According to r²SCAN+rVV10 shifted to the HSE06 gap, C₁₆H₁₂BrNO (P-1, triclinic) has an index of refraction at 30° to the a-axis for a wavelength of 589 nm of 1.74, a refractive index at 589 nm in a direction 23° from the b axis of 2.00 and an index of refraction at 589 nm for light polarized 28° from the c-axis of 2.06.
At the r²SCAN shifted to the HSE06 gap level, zinc silicate phase IV shows a refractive index along the a axis at 589 nm of 1.76, a refractive index for 589 nm light polarised parallel to the b-axis of 1.74 and a RI at 589 nm (along c) of 1.75. In the lab, Zn2SiO4 (R-3) shows a refractive index of 1.691 (powder, at 589 nm, in the basal plane, grain immersion in white light) and a refractive index of 1.719 (powder, at 589 nm, along c, grain immersion in white light).
At the r²SCAN shifted to the HSE06 gap level, K₃ScU₂O₉ (P-3m1, trigonal) shows a n⊥c (λ = 589 nm) of 2.10 and a RI at 589 nm (along c) of 2.11.
At the r²SCAN+rVV10 shifted to the HSE06 gap level, PrSCl (P21/c) shows a 589 nm index of refraction with vibration direction approximately normal to (100) of 2.12, an index of refraction at 589 nm for light polarized 3° from the c-axis of 2.28 and a refractive index for 589 nm light polarised parallel to the b-axis of 2.29.
At the r²SCAN+rVV10 shifted to the HSE06 gap level, PbBiO₂F (P3m1, trigonal) shows a n⊥c (λ = 589 nm) of 2.35 and a RI at 589 nm (along c) of 2.33.
According to r²SCAN+U shifted to the HSE06 gap, Fe₄OF₆ (P-1, triclinic) has an index of refraction at 589 nm for light polarized 40° from the c-axis of 1.67, an index of refraction at 38° to the a-axis for a wavelength of 589 nm of 1.68 and an index of refraction at 52° to the a-axis for a wavelength of 589 nm of 1.69.
At the r²SCAN+rVV10 shifted to the HSE06 gap level, LaAgSe₂ (P2₁2₁2₁, orthorhombic) shows a refractive index along the a axis at 589 nm of 2.90, a refractive index for 589 nm light polarised parallel to the b-axis of 2.96 and a RI at 589 nm (along c) of 3.05.
According to r²SCAN+U shifted to the HSE06 gap, Cr₄O₃F₉ (P1, triclinic) has an index of refraction at 589 nm for light polarized 45° from the c-axis of 1.31, an index of refraction at 589 nm for light polarized 47° from the c-axis of 1.93 and an index of refraction at 13° to the a-axis for a wavelength of 589 nm of 2.55.
According to r²SCAN shifted to the HSE06 gap, BaO₂ (barium peroxide) (Pnma, orthorhombic) has a refractive index along the a axis at 589 nm of 1.89, a refractive index for 589 nm light polarised parallel to the b-axis of 1.81 and a RI at 589 nm (along c) of 1.91. As measured, BaO2 (I4/mmm) has a refractive index of 1.85 (at 589 nm, greatest principal value).
At the r²SCAN+rVV10 shifted to the HSE06 gap level, C₁₅H₁₃N₃OS₂ (P-1, triclinic) shows a refractive index at 589 nm in a direction 47° from the b axis of 1.65, an index of refraction at 589 nm for light polarized 43° from the c-axis of 1.91 and an index of refraction at 32° to the a-axis for a wavelength of 589 nm of 2.12.
According to r²SCAN+U shifted to the HSE06 gap, AgCr2O6 (P-1) has an index of refraction at 18° to the a-axis for a wavelength of 589 nm of 2.46, a refractive index at 589 nm in a direction 25° from the b axis of 2.77 and an index of refraction at 589 nm for light polarized 36° from the c-axis of 3.13.
At the r²SCAN+rVV10 shifted to the HSE06 gap level, Pb₂US₄I (C2/m, monoclinic) shows an index of refraction at 589 nm for light polarized 19° from the c-axis of 2.81, a refractive index for 589 nm light polarised parallel to the b-axis of 3.27 and an index of refraction at 45° to the a-axis for a wavelength of 589 nm of 3.39.
At the r²SCAN shifted to the HSE06 gap level, AgRuVO6 (C2/c) shows an index of refraction at 32° to the a-axis for a wavelength of 589 nm of 3.02, an index of refraction at 589 nm for light polarized 31° from the c-axis of 3.21 and a refractive index for 589 nm light polarised parallel to the b-axis of 4.42.
At the r²SCAN+U+rVV10 shifted to the HSE06 gap level, MnH2I4 (P-1) shows an index of refraction at 589 nm for light polarized 20° from the c-axis of 2.01, an index of refraction at 30° to the a-axis for a wavelength of 589 nm of 2.05 and a refractive index at 589 nm in a direction 38° from the b axis of 2.44.
At the r²SCAN shifted to the HSE06 gap level, KGa3 (I-4m2) shows a n⊥c (λ = 589 nm) of 4.51 and a RI at 589 nm (along c) of 6.51.
According to r²SCAN+U shifted to the HSE06 gap, β-nickel oxalate has a n (λ = 589 nm, E nearly ⊥ ab) of 1.71, a refractive index for 589 nm light polarised parallel to the b-axis of 1.73 and an index of refraction at 5° to the a-axis for a wavelength of 589 nm of 2.04.
According to r²SCAN shifted to the HSE06 gap, Am(CO3)F (P-62m) has a n⊥c (λ = 589 nm) of 1.75 and a RI at 589 nm (along c) of 1.97.
According to r²SCAN+U shifted to the HSE06 gap, layered LiFe(SO₄)(OH) has a RI at 589 nm (along c) of 1.68, a refractive index for 589 nm light polarised parallel to the b-axis of 1.69 and a refractive index at 589 nm normal to the bc plane of 1.69.
According to r²SCAN shifted to the HSE06 gap, Y₃ScC₂Se₂ (P3m1, trigonal) has a n⊥c (λ = 589 nm) of 3.43 and a RI at 589 nm (along c) of 3.78.
At the r²SCAN+U shifted to the HSE06 gap level, K₄Na₂Fe(HF₂)₃F₆ (P2, monoclinic) shows an index of refraction at 589 nm for light polarized 35° from the c-axis of 1.40, a refractive index for 589 nm light polarised parallel to the b-axis of 1.40 and an index of refraction at 39° to the a-axis for a wavelength of 589 nm of 1.42.
According to r²SCAN+rVV10 shifted to the HSE06 gap, In4Br7 (R-3m) has a n⊥c (λ = 589 nm) of 2.17 and a RI at 589 nm (along c) of 2.33.
According to r²SCAN shifted to the HSE06 gap, TmWO₄Cl (P-1, triclinic) has a refractive index at 589 nm in a direction 47° from the b axis of 1.89, an index of refraction at 589 nm for light polarized 24° from the c-axis of 1.95 and an index of refraction at 47° to the a-axis for a wavelength of 589 nm of 1.96.
At the r²SCAN shifted to the HSE06 gap level, Cu₂CdSiTeS₃ (Cm, monoclinic) shows a refractive index for 589 nm light polarised parallel to the b-axis of 2.84, an index of refraction at 23° to the a-axis for a wavelength of 589 nm of 2.98 and an index of refraction at 589 nm for light polarized 59° from the c-axis of 3.02.
At the r²SCAN shifted to the HSE06 gap level, CsPm(SO4)2 (P-3) shows a n⊥c (λ = 589 nm) of 1.56 and a RI at 589 nm (along c) of 1.57.
According to r²SCAN shifted to the HSE06 gap, NASICON-type silver titanium phosphate has a n⊥c (λ = 589 nm) of 1.89 and a RI at 589 nm (along c) of 1.95.
According to r²SCAN+U shifted to the HSE06 gap, Rb₃CdNi₂F₉ (P-3m1, trigonal) has a n⊥c (λ = 589 nm) of 1.55 and a RI at 589 nm (along c) of 1.56.
At the r²SCAN+rVV10 shifted to the HSE06 gap level, CsGaUS₄ (P2₁/m, monoclinic) shows a refractive index at 589 nm normal to the ab plane of 2.28, a refractive index along the a axis at 589 nm of 2.44 and a refractive index for 589 nm light polarised parallel to the b-axis of 2.50.
At the r²SCAN+rVV10 shifted to the HSE06 gap level, Rb₂PbHg₂Se₄ (C2/m, monoclinic) shows an index of refraction at 29° to the a-axis for a wavelength of 589 nm of 3.05, an index of refraction at 589 nm for light polarized 48° from the c-axis of 3.14 and a refractive index for 589 nm light polarised parallel to the b-axis of 3.40.
At the r²SCAN shifted to the HSE06 gap level, tetragonal terbium pyrogermanate shows a n⊥c (λ = 589 nm) of 1.85 and a RI at 589 nm (along c) of 1.83.
According to r²SCAN shifted to the HSE06 gap, K₃NbO(AsO₄)₂ (Pnma, orthorhombic) has a refractive index along the a axis at 589 nm of 1.75, a refractive index for 589 nm light polarised parallel to the b-axis of 1.72 and a RI at 589 nm (along c) of 1.76.
At the r²SCAN shifted to the HSE06 gap level, MgGa₂SiN₄ (I-42m, tetragonal) shows a n⊥c (λ = 589 nm) of 2.15 and a RI at 589 nm (along c) of 2.17.
According to r²SCAN+rVV10 shifted to the HSE06 gap, AgTeSe (P1, triclinic) has an index of refraction at 26° to the a-axis for a wavelength of 589 nm of 3.32, a refractive index at 589 nm in a direction 21° from the b axis of 3.74 and an index of refraction at 589 nm for light polarized 49° from the c-axis of 4.96.